Simulation summary

Zr2N (space group I41/amd) | PBEsol | cell volume per atom 16.0 Å^3/atom
TaNbMo3 (space group I4mm) | PBEsol (remark: without LO-TO splitting) | highest Γ-point phonon frequency 261 cm-1
tetragonal LiGaS2 (space group #122) | HSE06 | cell volume per atom 20.0 Å^3/atom [expt.: LiGaS2 (Pna21): volume 19.90 Å³/atom (diffraction)]
monoclinic Ca2AgAuP2 (space group #12) | mBEEF | calculated Eg 0.00 eV
PbCd5Se6 (space group C2/m) | SevenNet-l3i5 (machine-learned potential) (remark: without LO-TO splitting) | highest Γ-point phonon frequency 159 cm-1
Ca2Ta2O7 (space group Fd-3m), -4.5% uniaxial strain along [111], other dimensions held | HSE06 | calculated direct gap Eg,dir 3.719 eV | strain energy per atom 28.66 meV per atom | uniaxial stress σ (positive in tension) -15.92 GPa
monoclinic TiSnS2Se2 (space group #6) | r²SCAN+D3(BJ) (remark: without LO-TO splitting) | highest Γ-point phonon frequency 340 cm-1
VTa4NbC6 (space group P3m1) | PET-MAD-S 1.6 (machine-learned potential) | formation energy from the elements -0.69 eV atom⁻¹